DFT results

Calculations on löllingite-type RuAs2 (+3% biaxial strain parallel to (001), zero out-of-plane strain) with SevenNet-l3i5+D3(BJ) (machine-learned potential) (remark: without LO-TO splitting) yield a highest zone-center phonon frequency of 268 cm-1.
With MACE-MPA-0+D3(BJ) (machine-learned potential), we obtain for Ru2LaKO6 [Amm2] ((001) biaxial strain, ε = +3%) (remark: without LO-TO splitting) a highest zone-center phonon frequency of 533 cm-1.
With EAM (force field), we obtain for Ni5Pt3PdFe3 [Pmmm] (remark: doubtful: it relaxed to a cell whose proportions differ from the given one's by over 8%; without LO-TO splitting) a highest zone-center phonon frequency of 297 cm-1.
In the lab, LiBr (Fm-3m) shows a highest zone-centre phonon of 171 cm⁻¹ (film, 295 K, far-infrared transmission minimum). With r2SCAN, we obtain for rock-salt LiBr [Fm-3m] (+3.6% [001]/[110] shear strain) (remark: without LO-TO splitting) a highest zone-center phonon frequency of 160 cm-1.
With PBE, we obtain for NbTi2N3 [P-3m1] (remark: without LO-TO splitting) a highest zone-center phonon frequency of 576 cm-1.
With GFN1-xTB (tight binding), we obtain for ordered Ge0.75Si1.25C [P3m1] (remark: without LO-TO splitting) a highest zone-center phonon frequency of 905 cm-1.
With r2SCAN, we obtain for ordered PbS0.25Se0.75 [P4/mmm] (uniaxially strained by -4.5% along [001], zero transverse strain) (remark: without LO-TO splitting) a highest zone-center phonon frequency of 220 cm-1.
With PET-OMat-S (machine-learned potential), we obtain for NiTi3Si8 [Cmmm] (remark: without LO-TO splitting) a highest zone-center phonon frequency of 399 cm-1.
With MACE-MPA-0 (machine-learned potential), we obtain for ordered In0.25Ga0.25Al0.5Sb [Pm] (remark: without LO-TO splitting) a highest zone-center phonon frequency of 288 cm-1.
Calculations on InAgRbCsI6 [F-43m] with PBEsol (remark: without LO-TO splitting) yield a highest zone-center phonon frequency of 143 cm-1.
Calculations on NiPt2Ru [P4/mmm] with PET-OMAD-S (machine-learned potential) (remark: without LO-TO splitting) yield a highest zone-center phonon frequency of 223 cm-1.
Calculations on CdAl7 [P4/mmm] with PET-OMat-S (machine-learned potential) (remark: without LO-TO splitting) yield a highest zone-center phonon frequency of 289 cm-1.
When PbTiO3 (tetragonal perovskite, P4mm) is measured, the highest zone-centre phonon is 626.8 cm⁻¹ (ceramic, 300 K, unpolarised Raman). With PBE, we obtain for cubic PbTiO3 [Pm-3m] (remark: without LO-TO splitting) a highest zone-center phonon frequency of 462 cm-1.
With Tersoff (force field), we obtain for ordered Si0.375Ge0.625 [P-43m] ((001) biaxial strain, ε = +1%) (remark: without LO-TO splitting) a highest zone-center phonon frequency of 436 cm-1.
Calculations on gamma′-Co3Nb with SevenNet-0 (machine-learned potential) (remark: without LO-TO splitting) yield a highest zone-center phonon frequency of 206 cm-1.
Calculations on Cr2Sc6CN [Fm-3m] with PBE (remark: without LO-TO splitting) yield a highest zone-center phonon frequency of 450 cm-1.